- SnGeSi14 (P-42m): r2SCAN meta-GGA cell volume per atom 21.1 A^3/atom
- InGa3N3Sb (Pmm2), [100] axis strained uniaxially by +0.8%: DFT (PBE) cell volume per atom 16.1 A^3/atom
- Zn2STe (P3m1): r2SCAN meta-GGA cell volume per atom 24.0 A^3/atom
- Ga2TeSe (P3m1): PET-OMAD-S+D3(BJ) (machine-learned potential) cell volume per atom 25.3 A^3/atom
- orthorhombic platinum silicide (Pnma), at p = 12 GPa: DFT-LDA cell volume per atom 14.0 A^3/atom [lab value: PtSi (Pnma) at ambient pressure: volume 14.95 Å³/atom (diffraction)]
- Nb2WTiO8 (Pmmm): PET-OMat-S (machine-learned potential) cell volume per atom 12.0 A^3/atom
- TaW4GeSi9 (I4mm), +0.5% equibiaxial strain in (001): PET-OMAD-S (machine-learned potential) cell volume per atom 13.8 A^3/atom
- Fe2Ni (P-3m1), -2% equibiaxial strain in (0001): PET-OMat-S (machine-learned potential) cell volume per atom 11.1 A^3/atom